{"compound": "Sr8CoBi3N3", "space_group": "P4/mmm, no. 123", "method": "r2SCAN+rVV10", "modulus of elasticity in shear [GPa]": 36.2, "elastic modulus (E) [GPa]": 87}
{"compound": "Cu3AlO6", "space_group": "P-1, no. 2", "method": "r2SCAN meta-GGA", "heat of formation [eV/atom]": -1.1}
{"compound": "CsCuGaAt5", "space_group": "P3, no. 143", "method": "r2SCAN+rVV10", "cell volume per atom [Å3/atom]": 42}
{"compound": "Ni5P4", "space_group": "P3m1, no. 156", "method": "r2SCAN meta-GGA", "cell volume per atom [Å3/atom]": 13, "experiment": "Ni5P4 (P63mc): volume 12.20 Å³/atom (293 K, diffraction)"}
{"compound": "Zn3Fe2SiS8", "space_group": "Pc, no. 7", "method": "r2SCAN meta-GGA", "incompressibility [GPa]": 42}
{"compound": "CdBeO2", "space_group": "I-42d, no. 122", "method": "r2SCAN meta-GGA", "magnetization M [μB/atom]": 0.0}
{"compound": "CaBe3O4", "space_group": "P-62c, no. 190", "method": "HSE06 hybrid DFT", "cell volume per atom [Å3/atom]": 10}
{"compound": "Cu3CdSbS5", "space_group": "Pm, no. 6", "method": "r2SCAN+rVV10", "cell volume per atom [Å3/atom]": 20}
{"compound": "CrTa17N9", "space_group": "Cm, no. 8", "method": "r2SCAN meta-GGA", "cell volume per atom [Å3/atom]": 13}
{"compound": "LaMnFeCrN4", "space_group": "P32, no. 145", "method": "r2SCAN meta-GGA", "cell volume per atom [Å3/atom]": 13}
{"compound": "Ti16OsCu5Te2", "space_group": "P1, no. 1", "method": "HSE06+D3", "heat of formation [eV/atom]": -0.3}
{"compound": "Cu2NiWO5", "space_group": "P21/m, no. 11", "method": "r2SCAN+U", "calculated band-gap energy [eV]": 1.5}
{"compound": "Li5SbTe", "space_group": "I41md", "method": "r2SCAN+rVV10", "incompressibility [GPa]": 30}
{"compound": "PdTe", "space_group": "P21/c, no. 14", "method": "r2SCAN+rVV10", "magnetization M [μB/atom]": 0.0}
{"compound": "CaCl2F8", "space_group": "P4/mcc, no. 124", "method": "r2SCAN meta-GGA", "cell volume per atom [Å3/atom]": 16}
{"compound": "Zn3Mn5O8", "space_group": "P63mc", "method": "r2SCAN+U", "largest local moment [μB]": 4.02, "spontaneous magnetization [T]": 0.00, "energy of the lowest non-ferromagnetic order relative to the ferromagnetic state [meV per magnetic atom]": -96}
{"compound": "InZr3F13(20-21) slab", "space_group": "P-3m1, no. 164", "method": "r2SCAN+rVV10", "surface energy σ [J m-2]": 0.4}
{"compound": "Na3AgPd2Te4", "space_group": "Pmn21", "method": "an optimally tuned hybrid (PBE-based, with a spin-orbit correction)", "calculated lowest direct band gap minus fundamental band gap from the optimally tuned hybrid [eV]": 0.46}
{"compound": "Mg2Ta7V2Be32C26", "space_group": "P4/mmm, no. 123", "method": "DFT (PBEsol)", "cell volume per atom [Å3/atom]": 8}
{"compound": "YFeOs", "space_group": "Imma, no. 74", "method": "r2SCAN meta-GGA", "anisotropy field μ0H_A (self-consistent r2SCAN) [T]": 30.5, "self-consistent magnetic hardness factor κ at the r2SCAN level": 5.24, "(BH)max upper limit (r2SCAN, self-consistent) [kJ/m³]": 61, "μ_0M (r2SCAN) [T]": 0.55}
{"compound": "Fe4CoAl4Ge", "space_group": "P4/m, no. 83", "method": "r2SCAN meta-GGA", "cell volume per atom [Å3/atom]": 12}
{"compound": "NbV2S(130) slab", "space_group": "Cmcm, no. 63", "method": "r2SCAN meta-GGA", "surface energy σ [J m-2]": 1.9}
{"compound": "Ag2MgO2", "space_group": "P-1, no. 2", "method": "r2SCAN meta-GGA", "cell volume per atom [Å3/atom]": 14}
{"compound": "Cs2Se2O7", "space_group": "P1", "method": "AFQMC on cohesion (with the RPA's size correction)", "auxiliary-field QMC cohesive energy E_coh [eV/atom]": 3.60, "fraction of the cohesive energy due to electron correlation [%]": 59}
{"compound": "Nd2Cu2O5", "space_group": "Pbam", "method": "HSE06 hybrid DFT", "remark": "4f levels left out", "calculated band-gap energy [eV]": 3.2}
{"compound": "La4O5", "space_group": "P-3m1, no. 164", "method": "r2SCAN+rVV10", "theoretical density [g/cm3]": 6.44, "energy above the lowest-energy combination of other phases [meV/atom]": 17, "E_coh per atom [eV/atom]": 6.91, "density of states at the Fermi energy [per eV per atom]": 0.06}
{"compound": "Mg3MnFe4Mo4O16", "space_group": "P2", "method": "r2SCAN+U, by a search for non-collinear orders", "net magnetisation with non-collinear spins allowed [μB per formula unit]": 6.04}
{"compound": "PbPd2TiO5", "space_group": "P21/c, no. 14", "method": "r2SCAN meta-GGA", "magnetization M [μB/atom]": 0.0}
{"compound": "LiBe2AlO4", "space_group": "I-4, no. 82", "method": "AFQMC on cohesion (against r2SCAN)", "change in cohesive energy on going from DFT to auxiliary-field QMC [eV/atom]": -0.04}
{"compound": "Nb2Se5", "space_group": "P21/m, no. 11", "method": "r2SCAN+rVV10", "magnetization M [μB/atom]": 0.0}
{"compound": "SrMnF6", "space_group": "R-3", "method": "r2SCAN+U", "remark": "the magnetic order is undecided", "magnetization M [μB/atom]": 0.4}
{"compound": "SnW2Se6", "space_group": "C2/m", "method": "r2SCAN+rVV10", "magnetization M [μB/atom]": 0.0}